Simulation summary

- InGaO₃ (R3c), ε_biax = -0.8% in the (112̄0) plane: PET-MAD-S 1.6 (machine-learned potential) volume per atom 10.9 Å^3/atom [expt.: unstrained InGaO3 (P63/mmc): volume 11.42 Å³/atom (diffraction)]
- ZrBi (P6₃/mmc): LDA volume per atom 25.4 Å^3/atom [expt.: ZrBi (Cmcm): volume 24.80 Å³/atom (293 K, diffraction)]
- Ga₃Al₂As₄P (R3m): GFN1-xTB (tight binding) bulk modulus 61 GPa
- rock salt lithium hydride: AM05 computed smallest valence-to-conduction band gap at the same k-point 2.749 eV
- Sn₂GeAl₅ (P3m1): PET-MAD-S 1.6 (machine-learned potential) volume per atom 22.4 Å^3/atom
- Nb₃WO₈ (C2/m): GGA-PBE volume per atom 11.8 Å^3/atom
- PtCrO₂ (C2/m): GGA-PBE net spin moment 0.00 μB per atom
- SiZrSnS₆ (P3m1): GGA-PBE ρ 3.918 g/cm3, average nearest-neighbour interatomic distance 2.493 Å, a-axis lattice constant 4.439 Å, c-axis lattice parameter 10.69 Å, avg. NN distance at the Si site (8 neighbors) 2.487 Å